Simulation summary

AlGa2N3 (Fmm2), sheet, 3 layers by rVV10 -> calculated Eg 1.74 eV [expt.: AlGa2N3 (alloy, P63mc): band gap = 4.09 eV (film, photoluminescence peak)]
W2MoSi6 (C222), (001) surface, 13.2 Å film by GGA-PBE -> E_vac − EF 4.26 eV
fluorite-type NiSi2, (110) surface plane, 9.5-Å-thick slab by GGA-PBEsol -> avg. NN distance rNN 2.302 Å, z_max − z_min of the slab's atomic positions 7.696 Å, minimum atomic pair distance r_min 2.262 Å
rock-salt SnTe (Fm-3m), (001) surface, 15.7 Å film by DFT-LDA -> EA 4.14 eV [expt.: SnTe (Fm-3m): electron affinity = 4.2 eV (8e+20 carriers per cm³, from Al-Al2O3-SnTe junction, tunnelling)]